First-principles data

Crystal  Symmetry  Case  Functional  Remark  Result  observed
InGaAlP3  Imm2  Sb substituting for P (next to 2 Al and 2 In), 1 in 15  HSE06@PBE  -  calculated largest gap near E_F 2.078 eV; calculated E_LUMO − E_HOMO 2.078 eV  -
Ga₂TeSe  R3m, no. 160  freestanding sheet, 3 layers thick  LDA  -  directionally averaged hole effective mass (harmonic mean) 1.162 m_0  -
Al₂PAs  Pmn2₁, no. 31  -  PET-OMAD-S (machine-learned potential)  -  Hill shear modulus 38.83 GPa; aggregate Young's modulus Y (VRH) 99.41 GPa; polycrystalline Poisson's ratio ν (Hill average) 0.280; Vickers hardness (empirical model) 5.864 GPa; isotropic aggregate V_P 6.435 km/s; speed of sound (shear waves, polycrystal) 3.557 km/s  -
GeSi₃(11-20)  P3m1, no. 156  H-capped slab of thickness 7.7 Å  GGA-PBE  -  calculated band-gap energy 1.7 eV  -
SrCaGe(001)  Pnma, no. 62  13.8 Å slab  PBEsol+D3(BJ)  -  calculated minimum vertical band gap 0.350 eV  -
TiSe  -  (001) slab, roughly 9 angstroms thick  HSEsol  doubtful: this k-mesh is coarse for a metal  work function 4.0 eV  -
cubic antiperovskite Na₃OCl  -  -  GGA-PBEsol  -  effective mass of electrons 0.35 m_0  -
In8PAs7  R3  neutral As-on-In antisite (site 1 of 4), 32-atom cell  GGA-PBE  -  average outward relaxation of the first-neighbor shell around the defect -0.095 angstrom; greatest distance moved by any host atom 0.352 angstrom  -
Ta₂NbRu₃  P4/mmm, no. 123  -  PET-OMat-S (machine-learned potential)  -  E_form -0.3 eV/atom  -
V₂B₃(001)  Cmcm, no. 63  10.4 Å slab  PET-OMat-S (machine-learned potential)  -  surface formation energy 3.6 J/m2  -
LuAl3O6  Cm  neutral O vacancy (site 3 of 6), 30-atom cell  GGA-PBE  -  average outward relaxation of the first-neighbor shell around the defect -0.016 angstrom; greatest distance moved by any host atom 0.167 angstrom  -
CaCu5  P6/mmm  -  r²SCAN  -  lattice constant a 5.068 angstrom; cell parameter along the c axis 3.993 angstrom; calculated density 6.689 g cm⁻³; average nearest-neighbor distance ⟨d_NN⟩ 2.550 angstrom; mean Cu–neighbor distance (6 nearest neighbors) 2.487 angstrom  a = 5.082, c = 4.078 Å (CaCu5 type)
Al₂SeS  P-3m1, no. 164  freestanding sheet, thickness 1 layer  RPBE+D3  doubtful  E_vac − E_CBM 3.6 eV  -
α-NaAlO₂  R-3m, no. 166  neutral Na vacancy, biaxial ε_∥ = +1.2%, (0001) plane in the ordered lattice's basis, cell size 28 atoms, μ_i at pure-element values  SevenNet-0 (machine-learned potential)  -  formation enthalpy 2.7 eV  -
Mg₂Zn₂S₃Se  Cm, no. 8  Zn-site Ga (site 2 of 2), (10-10) biaxial strain ε_∥ = +1.6% (ordered-cell indexing), 12.5% Ga  HSE  doubtful  cell spin magnetic moment 0.495 μ_B; largest local magnetic moment (spin contribution) 0.165 μ_B  -
ZnV₂O₆  C2, no. 5  neutral Zn-on-vanadium antisite defect, 36 atoms per supercell  r²SCAN  -  calculated largest gap near E_F 1.228 eV; calculated E_LUMO − E_HOMO 0.570 eV  undoped ZnV2O6 (C2/m): band gap = 2.09 eV (powder, diffuse reflectance)